GFN1-xTB (tight binding) gives 4H-SiC (space group P63mc) (-0.75% biaxial strain in the (0001) plane) a V/N of 11 A^3/atom. In experiments on unstrained SiC (24-layer polytype, R3m), the volume is 10.37 Å³/atom (diffraction).
PBE+rVV10L predicts that bcc Nb has a V/N of 18 A^3/atom. When it is measured, the volume is 17.98 Å³/atom (diffraction).
PET-OMat-S (machine-learned potential) predicts that Fe2Cu2InAl (space group P-6m2) (at 2.5 GPa) has a V/N of 14 A^3/atom.
PET-OMat-S (machine-learned potential) gives TaMoN2 (space group P-6) (+1% uniaxial strain along [11-20]) a V/N of 11 A^3/atom.
PBEsol+D3 gives CsCl-type CsBr a V/N of 37 A^3/atom.
PBE predicts that RuFe2Pd (space group P4/mmm) (-0.8% biaxial strain in the (001) plane) (remark: doubtful) has a V/N of 14 A^3/atom.
PBE gives diopside (CaMgSi2O6) a V/N of 11 A^3/atom. Experiment gives CaMgSi2O6 (C2/c) a volume of 10.97 Å³/atom (diffraction).
optB88-vdW gives ordered W0.5Mo0.5Se2 (space group P-6m2) a V/N of 21 A^3/atom.
PBE gives ordered Ga0.2Al0.8Sb (space group Cm) (-2.4% biaxial strain in the (100) plane) a V/N of 29 A^3/atom.
GFN1-xTB (tight binding) gives GaAl2As3 (space group I-4m2) a V/N of 22 A^3/atom.
RPBE gives ordered Ga0.5Al0.5P (space group P3m1) a V/N of 21 A^3/atom.
r²SCAN predicts that VMoN2 (space group P-3m1) (+3% biaxial strain in the (0001) plane) has a V/N of 10 A^3/atom.
PET-OMat-S (machine-learned potential) gives thiospinel ZnCr2S4 (-0.5% uniaxial strain along [001]) a V/N of 18 A^3/atom. When unstrained ZnCr2S4 (Fd-3m) is measured, the volume is 17.72 Å³/atom (diffraction).
PBEsol predicts that thortveitite (Sc2Si2O7) (space group C2/m) (-3% biaxial strain in the (001) plane) has a V/N of 11 A^3/atom. Experimentally, unstrained Sc2Si2O7 (C2/m) has a volume of 11.47 Å³/atom (diffraction).
r2SCAN+D3(BJ) gives TlAuNP (space group R3m) (at 3 GPa) a V/N of 19 A^3/atom.
PBE gives HfCoGe2Si2 (space group R3m) (-3% biaxial strain in the (11-20) plane) a V/N of 16 A^3/atom.
PBEsol gives Sc3InO4Se2 (space group Amm2) a V/N of 15 A^3/atom.
r²SCAN predicts that YB3O6 (space group Ibam) (-2.4% biaxial strain in the (100) plane) has a V/N of 9 A^3/atom.
PBE+U gives Ba3TiV2O9 (space group P-3m1) a V/N of 13 A^3/atom.
r2SCAN+D3(BJ) gives Al (space group Fm-3m) a V/N of 16 A^3/atom. As measured, it has a volume of 16.41 Å³/atom (diffraction).
PBE+U gives Li2GeVO4 (space group Pmn21) a V/N of 11 A^3/atom.
PET-MAD-S 1.6 (machine-learned potential) gives LiPdGaF6 (space group P-31c) a V/N of 11 A^3/atom.
PET-OMAD-S (machine-learned potential) gives ZnPbPAs (space group I212121) a V/N of 25 A^3/atom.
MACE-MPA-0 (machine-learned potential) gives In2GeHfO7 (space group Cm) a V/N of 15 A^3/atom.
LDA gives hcp Hf (space group P63/mmc) a V/N of 21 A^3/atom. Measurements on it find a volume of 22.38 Å³/atom (diffraction).
PBEsol predicts that ordered PtIn1.5Al0.5 (space group Cmmm) (-3% biaxial strain in the (001) plane) has a V/N of 20 A^3/atom.
LDA gives LaSc2S4I (space group P4/mmm) (-1% uniaxial strain along [100]) a V/N of 29 A^3/atom.
PBEsol predicts that Sn5C4Ge (space group R3m) has a V/N of 18 A^3/atom.
PBEsol gives InGaAl2P4 (space group Cm) (-1.5% biaxial strain in the (001) plane) a V/N of 21 A^3/atom.
rev-vdW-DF2 predicts that ordered Sn0.5Ge0.5Te2 (space group Cmc21) (+0.75% biaxial strain in the (010) plane) has a V/N of 31 A^3/atom.
SevenNet-0 (machine-learned potential) gives In5Ga2PAs6 (space group R3m) (+1.5% biaxial strain in the (0001) plane) a V/N of 28 A^3/atom.
LDA predicts that SnTiSe4 (space group P-3m1) has a V/N of 22 A^3/atom.